Calculated properties

| crystal | symmetry | case | functional | remark | result | expt. |
|---|---|---|---|---|---|---|
| SrPd3P16F48 | F-43m | - | r²SCAN+rVV10 | the magnetic order is undecided | magnetic moment 0.03 Bohr magnetons per atom | - |
| Ag3BiSe4 | I-42m | (100)-oriented surface | r²SCAN+rVV10 | - | E_surf 0.39 J/m^2 | - |
| Hf3SiN2 | P63/mmc | - | GGA-PBEsol | - | shear modulus μ 122 GPa; Young's modulus (Y) 308 GPa | - |
| Cu2Ga2SeS3 | C2 | - | r²SCAN | - | shear modulus μ 37 GPa; Young's modulus (Y) 97 GPa | - |
| Ag4Sn3Se8 | R-3m | - | r²SCAN+rVV10 | - | cell volume per atom 24.5 Å^3/atom | - |
| Tm2S3 | P21/m | palladium-for-thulium substitution | r²SCAN, against HSE06's band edges | 4f levels left out | acceptor level position above Ev 0.49 eV; trap depth of the deepest defect level, relative to the nearest band edge 0.49 eV | - |
| La8Hf15NbIr16 | P-4m2 | - | r²SCAN | - | cell volume per atom 22.3 Å^3/atom | - |
| FeV2O6 | C2/c | - | r²SCAN+U | - | shear modulus μ 18 GPa; Young's modulus (Y) 49 GPa | - |
| V8Cr | I4/mmm | (310)-oriented surface | r²SCAN | - | E_surf 2.61 J/m^2 | - |
| In3GaP4 | P-43m | - | r²SCAN+rVV10 | - | crystal density 4.64 g cm⁻³; formation energy with respect to competing phases 18 meV per atom; atomization energy per atom 3.52 eV per atom | - |
| Tb4Co2C3 | P2/m | (001)-oriented surface | RPBE | - | E_ads(H) from RPBE -0.73 eV | - |
| argutite (GeO2) | - | - | r²SCAN+U | - | K0 252 GPa | bulk modulus 257.6 GPa (rutile, ultrasonics) |
| BaMn2P2 | I4/mmm | - | HSE | - | calculated band-gap energy 1.03 eV | - |
| ordered CuInSe0.5S1.5 | C2 | - | an optimally tuned hybrid with spin-orbit coupling | - | calculated band-gap energy 1.15 eV | CuInSe0.5S1.5 (alloy, I-42d): band gap 1.3 eV (film, spray pyrolysis) |
| SrTi(BO3)2 | R-3 | - | a search for hops corrected in HSE06 (with a learned potential, which alone relaxed some or all structures) | - | copper interstitial migration energy along the most favorable pathway (HSE06) 0.06 eV | - |
| MgHfIr2 | Fm-3m | - | GGA-PBEsol | - | crystal density 15.44 g cm⁻³; formation energy with respect to competing phases -82 meV per atom; total DOS at the Fermi energy 0.07 per eV per atom | - |
| Ca3C3Cl2 | Cmcm | (130)-oriented surface | the study of adsorption in HSE06 (starting from r²SCAN's structures) | at this coverage | ΔE_H* (HSE06) 0.41 eV | - |
| monoclinic LaTaO4 | P21/c | - | HSE | - | electronic dielectric constant 4.38; frequency of the lowest-lying optic mode at the zone centre 41 1/cm; ω_max(Γ) with LO–TO splitting 880 1/cm | electronic permittivity 4.63 (monoclinic P21/c, ceramic, 300 K, infrared reflectivity fit) |
| NdPa2O6 | P-3m1 | - | HSE | 4f moments left out; the magnetic order is undecided | magnetic moment 0.11 Bohr magnetons per atom | - |
| CuCd2AlTe4 | I-42m | - | r²SCAN | - | crystal density 5.52 g cm⁻³; formation energy with respect to competing phases 15 meV per atom; atomization energy per atom 2.82 eV per atom | - |
| Li2IrO3 | P-1 | - | r²SCAN | - | formation energy -1.55 eV per atom | - |
| MgZrO3 | R3c | (11-20)-oriented surface | r²SCAN+rVV10 | - | IP 6.88 eV | - |
| Cd3ZnTe4 | I-42m | interstitial Ni | r²SCAN, against HSE06's band edges | - | donor ionisation energy (EC − ED) 0.60 eV; trap depth of the deepest defect level, relative to the nearest band edge 0.60 eV | - |
| LiInO2 | I41/amd | - | r²SCAN | - | crystal density 5.85 g cm⁻³; formation energy with respect to competing phases -44 meV per atom; atomization energy per atom 4.35 eV per atom | - |